[DFT-r2SCAN] Ga2SiN3 (space group #14): volume = 11.6 Å³ per atom
[DFT-r2SCAN] Sr5CoP4 (space group Cmc21): volume = 29.2 Å³ per atom
[DFT-r2SCAN] Mn7W2N9 (space group #5): volume = 12.3 Å³ per atom
[r2SCAN+rVV10] SnS6 (space group #2): volume = 25.7 Å³ per atom
[DFT-r2SCAN] Ba2Mg3O5 (space group #47): volume = 14.0 Å³ per atom
[r2SCAN+rVV10] BiSc2AlTe5 (space group P3m1): volume = 31.4 Å³ per atom
[DFT-r2SCAN] Mo3N4 (space group #36): volume = 10.8 Å³ per atom
[DFT-r2SCAN] Sc2Fe3Si3 (space group P4/nmm): volume = 14.9 Å³ per atom
[DFT-r2SCAN] HfTc2O6 (space group C2/m): volume = 11.3 Å³ per atom
[r2SCAN+D4] S (space group #14): volume = 24.8 Å³ per atom [measured: S (Fddd): volume = 25.78 Å³/atom (diffraction)]
[DFT-r2SCAN] Sr2Ca3O5 (space group C2/m): volume = 15.2 Å³ per atom
[DFT-r2SCAN] Sr4SiSe2 (space group #11): volume = 32.4 Å³ per atom
[DFT-r2SCAN] InRuO3 (space group #15): volume = 12.0 Å³ per atom
[r2SCAN+U] Mn3Fe9O16 (space group #11): volume = 11.0 Å³ per atom
[r2SCAN+rVV10] Ti2VSiP5 (space group #59): volume = 13.8 Å³ per atom
[r2SCAN+rVV10] La2HfO2(AsO4)2 (space group Pbcn), no spin: volume = 12.9 Å³ per atom
[DFT-r2SCAN] LaIr2Al3 (space group #63): volume = 18.5 Å³ per atom
[DFT-r2SCAN] Li18Rh4Be3H15 (space group #107): volume = 9.1 Å³ per atom
[DFT-r2SCAN] BeCN2 (space group R-3m): volume = 8.1 Å³ per atom
[r2SCAN+rVV10] PtTiF7 (space group P-1): volume = 13.8 Å³ per atom
[r2SCAN+rVV10] Au2MoCO6 (space group P-1): volume = 14.9 Å³ per atom
[DFT-r2SCAN] V2RuSi6 (space group #66): volume = 12.5 Å³ per atom
[DFT-r2SCAN] Zn2InSbN4 (space group #82): volume = 13.5 Å³ per atom
[r2SCAN+rVV10] ZnBe2Te3 (space group #5): volume = 24.2 Å³ per atom
[DFT-PBEsol] LaYC2 (space group #31): volume = 20.1 Å³ per atom
[r2SCAN+U+rVV10] MnInO(AsO4) (space group #15): volume = 13.0 Å³ per atom
[r2SCAN+rVV10] BiRuTaO7 (space group #4): volume = 13.3 Å³ per atom
[r2SCAN+rVV10] MgNiFeSnSe4 (space group #186): volume = 20.1 Å³ per atom
[r2SCAN+U] NaCu3Os4O12 (space group #204): volume = 10.3 Å³ per atom
[DFT-r2SCAN] Mn2GaPo (space group #139): volume = 22.0 Å³ per atom
[DFT-r2SCAN] Cr2MnGe (space group #129): volume = 14.2 Å³ per atom
[DFT-r2SCAN] KAl5P4Te2 (space group #119): volume = 24.3 Å³ per atom